Rb4PdPtC4 (C2/m) by DFT-PBEsol => volume 26 Å^3/atom
tetragonal K2BrCl (P4/mmm) by r2SCAN+D4 => volume 29 Å^3/atom
monoclinic Al2TaNbO8 (Cm) by DFT-PBE => volume 12 Å^3/atom
InGa3Se4 (Pm) by PET-OMat-S+D3(BJ) (machine-learned potential) => volume 26 Å^3/atom
tetragonal AlCo (P4/mmm) by DFT-r2SCAN => volume 11 Å^3/atom
orthorhombic TiCoSi (Pnma) by DFT-PBE => volume 13 Å^3/atom
Ge2ZrTiO8 (P2) by DFT-PBE => volume 12 Å^3/atom
LuSi2NbO8 (I-4m2) by MACE-MPA-0 (machine-learned potential) => volume 11 Å^3/atom
rhombohedral GaSbP6 (R3m) by DFT-PBEsol => volume 19 Å^3/atom
rhombohedral Mg3TeO6 (R-3) by MACE-MPA-0+D3(BJ) (machine-learned potential) => volume 11 Å^3/atom
rhombohedral GeSi3 (R-3) by PET-MAD-S 1.6 (machine-learned potential) => volume 19 Å^3/atom
cubic TcNi3 (Pm-3m) by DFT-r2SCAN (remark: doubtful) => volume 12 Å^3/atom
MgGeN2 (P3m1) by DFT-PBEsol => volume 12 Å^3/atom
trigonal MnFeNi (P3m1) by MEAM (force field) => volume 12 Å^3/atom
rock salt LiCl (Fm-3m) by DFT-PBE => volume 17 Å^3/atom [expt.: volume = 17.00 Å³/atom (diffraction)]
Cs3K (Fm-3m) by WC (remark: doubtful: the pseudopotential, basis or grid may have caused an error) => volume 76 Å^3/atom